Compound, Symmetry, Case, Functional, Remark, Result, experiment
monoclinic ordered Mg0.4Cd0.6Se0.2Te0.8(010) surface, "Cm, monoclinic", 4.6 Å thick film, DFT-PBE, -, average nearest-neighbor distance 2.686 angstrom; film thickness measured between the outermost atomic centers 3.063 angstrom; minimum atomic pair distance r_min 2.515 angstrom, -
rhombohedral BiSbSTe2, "R3m, rhombohedral", "freestanding sheet, 1L nanosheet", PBE+D3, -, calculated direct band gap 0.969 eV, -
triclinic Ga4ScAl3O12, "P1, triclinic", -, hybrid DFT (HSE06), doubtful: it includes the strain energy of another functional's geometry, ΔH_mix relative to GaAlO3 (Cm) and GaScO3 (Cm) -13.81 meV atom⁻¹, -
triclinic ordered In0.5Al0.5P0.5Sb0.5, "P1, triclinic", -, hybrid DFT (HSE06), -, calculated widest band gap in the vicinity of the Fermi level 0.770 eV; calculated HOMO-LUMO gap 0.770 eV, -
AuCu, Pmmn, -, DFT (LDA), -, density of states within about 0.2 eV of the Fermi energy 0.272 states/eV per atom; Fermi velocity averaged over the Fermi surface 10.45 10⁵ m/s, -
Hf3S4Se2, -, "neutral selenium antisite on the sulfur site (site 2 of 4) in a sheet, simulation box of 27 atoms", hybrid DFT (HSE06), doubtful, CBM depth below vacuum 4.73 eV, -
monoclinic InGaO3(001) surface, "C2/m, monoclinic", 17.7 Å thick film, DFT-PBEsol, -, valence band maximum below the vacuum level 6.53 eV, -
half-Heusler MgAuSn, F-43m, -, DFT-PBEsol, -, density of states within about 0.4 eV of the Fermi energy 0.321 states/eV per atom, -
CdO, Fm-3m, -, RPBE, -, atomic volume 14.1 A^3/atom, volume 12.94 Å³/atom (diffraction)
cadmium selenide, -, "thin (110)-oriented layer, approx. thickness 9 Å, Te instead of the outermost Se", DFT-PBE, -, average nearest-neighbor distance 2.670 angstrom; geometric thickness (center to center of the outermost atoms) 7.519 angstrom; substituent–host NN distance in the slab 2.770 angstrom, -
trigonal AlBN2, "P3m1, trigonal", "neutral boron monovacancy (site 2 of 2), (0001) biaxial strain ε = -2% (indexed on the ordered crystal's axes), 32 atoms per cell", DFT-PBEsol, -, average outward displacement of the defect's nearest neighbors 0.208 angstrom; maximum host-atom displacement Δr_max 0.283 angstrom, -
trigonal TiSnS3Se, "P3m1, trigonal", "antimony-for-tin substitution, site fraction 1/4", MACE-MPA-0+D3(BJ) (machine-learned potential), -, energy of substitution 0.82 eV, -